DFT results

r2SCAN+rVV10 gives Ba₂InSe₄ (P2₁/c) a V/N of 31.6 Å3/atom.
r2SCAN+rVV10 predicts that Ag8BiTe6 (R-3) has a V/N of 25.6 Å3/atom.
r2SCAN+rVV10 gives La₅Te₇ (P1̄) a V/N of 39.2 Å3/atom.
r2SCAN+rVV10 gives Cd₃BeSe₄ (P4̄3m) a V/N of 25.1 Å3/atom.
DFT-r2SCAN predicts that BaAg₂GeTe₄ (I222) has a V/N of 33.2 Å3/atom.
DFT-HSE06 gives α-quartz SiO2 (P3221) (no spin) a V/N of 13.0 Å3/atom. As measured, SiO2 (P3121) has a volume of 12.58 Å³/atom (diffraction).
r2SCAN+U+rVV10 gives NiTeO₄ (P2₁/c) a V/N of 10.9 Å3/atom.
DFT-r2SCAN predicts that C-type dipraseodymium trioxide has a V/N of 17.8 Å3/atom. When Pr2O3 (P321) is measured, the volume is 15.40 Å³/atom (diffraction).